{"compound": "SrCdS2", "space_group": "R-3m", "method": "r²SCAN+rVV10", "atomic volume [A^3/atom]": 23.3}
{"compound": "Ni2SnI6", "space_group": "R3m", "method": "r²SCAN+rVV10", "shear elastic modulus [GPa]": 10, "Young's modulus E [GPa]": 25}
{"compound": "RhSb", "space_group": "Pnma", "method": "r²SCAN", "atomic volume [A^3/atom]": 18.7, "expt.": "volume 18.23 Å³/atom (diffraction)"}
{"compound": "RbK2TmV2O8", "space_group": "P-3m1", "method": "the free ion's multiplets", "effective paramagnetic moment μ_eff of the isolated f-electron ion at 300 K [μ_B]": 7.6}